formula, symmetry, system, method, result, measured
In₂Al₃P₂As₃, #160, at 2 GPa, r²SCAN, lattice parameter a 4.039 angstrom; c lattice constant 49.66 angstrom; crystallographic density D_x 4.241 g/cc; ⟨d_NN⟩ 2.442 angstrom; minimum distance from As to its nearest neighbors 2.419 angstrom; first-shell As bond distance (max.) 2.617 angstrom, -
SnSi₃O₈, #5, -2.4% biaxial strain in the (001) plane, PBEsol, lattice parameter a 7.046 angstrom; b-axis length 7.009 angstrom; c lattice constant 7.246 angstrom; crystallographic density D_x 3.072 g/cc; ⟨d_NN⟩ 1.653 angstrom; minimum distance from Sn to its nearest neighbors 1.941 angstrom, -
MgZnO₂, #166, +1% biaxial strain in the (0001) plane, PBEsol, lattice parameter a 3.037 angstrom; c lattice constant 14.52 angstrom; crystallographic density D_x 5.224 g/cc; ⟨d_NN⟩ 2.123 angstrom; minimum distance from Mg to its nearest neighbors 2.115 angstrom; first-shell Mg bond distance (max.) 2.115 angstrom, -
HfZr₅N₆, #12, -1% biaxial strain in the (100) plane, PBEsol, lattice parameter a 16.55 angstrom; b-axis length 3.231 angstrom; c lattice constant 5.504 angstrom; crystallographic density D_x 8.599 g/cc; ⟨d_NN⟩ 2.242 angstrom; minimum distance from Zr to its nearest neighbors 2.249 angstrom, -
rhombohedral BaTiO₃, -, +1% biaxial strain in the (0001) plane, PBEsol, lattice parameter a 5.706 angstrom; c lattice constant 6.924 angstrom; crystallographic density D_x 5.951 g/cc; ⟨d_NN⟩ 2.055 angstrom; minimum distance from Ba to its nearest neighbors 2.767 angstrom; first-shell Ba bond distance (max.) 2.907 angstrom, "unstrained BaTiO3 (P4mm): density = 6 g/cm³ (300 K); unstrained BaTiO3 (R3m): a = 5.655, c = 6.955 Å (diffraction)"
Nb₃Mo₃C₄, #99, -1.6% biaxial strain in the (001) plane, r²SCAN, lattice parameter a 3.083 angstrom; c lattice constant 12.66 angstrom; crystallographic density D_x 8.480 g/cc; ⟨d_NN⟩ 2.123 angstrom; minimum distance from Nb to its nearest neighbors 2.135 angstrom; first-shell Nb bond distance (max.) 2.180 angstrom, -
In₄Te₂SeS, #156, P3m1 order with 25% unlike pairs, PBE+D3(BJ), lattice parameter a 4.153 angstrom; c lattice constant 16.80 angstrom; crystallographic density D_x 5.464 g/cc; ⟨d_NN⟩ 2.728 angstrom, -
Li₂FeCoO₄, #12, -, PBEsol, lattice parameter a 9.646 angstrom; b-axis length 2.862 angstrom; c lattice constant 4.932 angstrom; crystallographic density D_x 4.767 g/cc; ⟨d_NN⟩ 1.958 angstrom; conventional-cell β 99.67 degrees, -
GeSiCSn, P3m1, -, rev-vdW-DF2, lattice parameter a 3.361 angstrom; c lattice constant 15.37 angstrom; crystallographic density D_x 5.111 g/cc; ⟨d_NN⟩ 2.204 angstrom, -
Ti8C5, R-3m, +0.5% biaxial strain in the (0001) plane, PBEsol, lattice parameter a 6.105 angstrom; c lattice constant 14.69 angstrom; crystallographic density D_x 4.655 g/cc; ⟨d_NN⟩ 2.101 angstrom; minimum distance from Ti to its nearest neighbors 2.090 angstrom; first-shell Ti bond distance (max.) 2.152 angstrom, "unstrained Ti8C5 (trigonal ordered, R-3m): a = 6.115, c = 14.9 Å"
Ru₃Co, #187, +2% biaxial strain in the (0001) plane, PBEsol, lattice parameter a 2.713 angstrom; c lattice constant 8.138 angstrom; crystallographic density D_x 11.60 g/cc; ⟨d_NN⟩ 2.543 angstrom; first-shell Co bond distance (max.) 2.713 angstrom, -
forsterite (Mg₂SiO₄), #62, at 1.5 GPa, PBEsol, lattice parameter a 10.14 angstrom; b-axis length 5.956 angstrom; c lattice constant 4.750 angstrom; crystallographic density D_x 3.257 g/cc; ⟨d_NN⟩ 1.759 angstrom; minimum distance from Mg to its nearest neighbors 2.035 angstrom, "Mg2SiO4 (Pnma): a = 10.201, b = 5.984, c = 4.755 Å (diffraction, on the paper's own axes); Mg2SiO4 (forsterite, Pnma) at ambient pressure: density = 3.22 g/cm³ (theoretical density)"